Calculated properties

With r²SCAN+rVV10, we obtain for PbS (space group P6$_3$/mmc) (optimized from the NiAs prototype) a volumetric mass density of 7.470 g/cm^3, a mean nearest-neighbor separation of 2.990 Å, a unit-cell parameter a of 4.095 Å, a unit cell dimension c of 7.323 Å and a minimum distance from Pb to any other atom of 2.990 Å. When PbS (Fm-3m) is measured, the density is 7.596 g/cm³ (300 K).
Calculations on Mn$_3$Pt (space group P-4m2) (biaxial ε$_∥$ = -0.75%, (001) plane) with DFT-PBEsol yield a mean atomic volume of 12 Å³ per atom. As measured, unstrained Mn3Pt (Pm-3m) has a volume of 14.08 Å³/atom (diffraction).
With DFT-PBEsol, we obtain for TiCrN2 (space group Pmm2) (remark: without LO-TO splitting) a highest phonon wavenumber at q = 0 (without LO–TO splitting) of 685 cm^-1.
With DFT-PBE, we obtain for Na2Be3S4 (space group P-6m2) an effective mass of electrons of 0.57 m_e.
With PET-OMat-S (machine-learned potential), we obtain for BaCaZr$_2$O$_6$ (space group Imm2) (uniaxial strain ε = -1.5% along [100]) a mean atomic volume of 14 Å³ per atom.
Calculations on EuZr3O4F6 (space group Fm-3m) with PBE+U yield a magnetization M of 0.5 μB per atom.
Calculations on zinc-blende GaP with HSEsol yield a computed band gap E$_g$ of 2.2 eV. In experiments on it, the band gap is 2.25 eV (zincblende, 300 K).
Calculations on Ga2InN3 (space group P-3m1) with DFT-PBEsol yield a computed smallest direct gap of 1.282 eV.